TiCo$_3$CuAl in No. 38
functional: PBEsol+SOC
largest orbital moment magnitude on any atom: 0.081 μ_B

B2AsBi in R3m, +2% uniaxial strain along [11-20]
functional: r²SCAN+SOC
elastic strain energy: 4.161 meV per atom
uniaxial stress (tension positive): 3.811 GPa

scheelite-type KTcO$_4$, biaxially strained by +0.8% in the (001) plane
functional: PET-OMat-S (machine-learned potential)
mean atomic volume: 18.2 Å³/atom
measured: unstrained KTcO4 (I41/a): volume 16.99 Å³/atom (diffraction)

Mg2C3 in Pnnm, at 3 GPa
functional: r²SCAN+rVV10
median energy of optical transitions: 5.151 eV